{"formula": "monoclinic InGa₂Al₃P₆", "sg": "C2, #5", "case": "(1 0 0) face, 11.7 Å film", "xc": "HSE06", "CBM depth below vacuum [eV]": 4.16}
{"formula": "monoclinic Y₄Ir₂Pd", "sg": "C2/m, #12", "xc": "r²SCAN-L", "electronic density of states near the Fermi level (within about 0.4 eV) [states/eV per atom]": 0.528}
{"formula": "TaCrGe", "case": "(10-10) film, about 12 Å thick (on the ordered crystal's own axes), with W for the outermost Ta", "xc": "PBEsol", "net spin moment [μ_B/atom]": 0.22}
{"formula": "tetragonal CaCo₂As₂", "sg": "P4/nmm, #129", "case": "(1 0 0) face, 8.1 Å film", "xc": "PBEsol", "net spin moment [μ_B/atom]": 0.00}
{"formula": "CaY2Cu6", "sg": "P6/mmm", "case": "neutral Cu interstitial, 27-atom cell, from the pure elements", "xc": "r2SCAN", "formation enthalpy [eV]": 0.71}
{"formula": "trigonal TiSn₃S₈", "sg": "P3m1, #156", "case": "S_Sn× center (site 3 of 3), 48-atom cell, from the pure elements", "xc": "r²SCAN+rVV10", "remark": "doubtful: the cells may differ in a second way, such as a distortion that only some of them made, so their differences needn't come from the stated change", "formation enthalpy [eV]": 3.22}
{"formula": "AlP3", "sg": "R-3m", "xc": "LDA", "remark": "doubtful: it includes the strain energy of another functional's geometry", "ΔHf [eV per atom]": -0.26}
{"formula": "tetragonal CdPbP₂", "sg": "I4̄2d, #122", "xc": "r2SCAN", "cell volume per atom [Å^3/atom]": 27.1}
{"formula": "dhcp iron(I) hydride", "sg": "P6₃/mmc, #194", "case": "(112̄0) face, 5.2 Å film", "xc": "HSE06", "net spin moment [μ_B/atom]": 1.46}
{"formula": "Sc2NbSi2", "sg": "P4/mbm", "xc": "r2SCAN", "ΔHf [eV per atom]": -0.72}
{"formula": "Lu4Hf3O12", "sg": "P-1", "xc": "r²SCAN+D3(BJ)-ATM", "ΔHf [eV per atom]": -3.89}
{"formula": "orthorhombic Sr₃SiO", "sg": "Imma, #74", "xc": "vdW-DF", "cell volume per atom [Å^3/atom]": 27.0, "experimental value": "Sr3SiO (Pnma): volume = 25.54 Å³/atom (diffraction)"}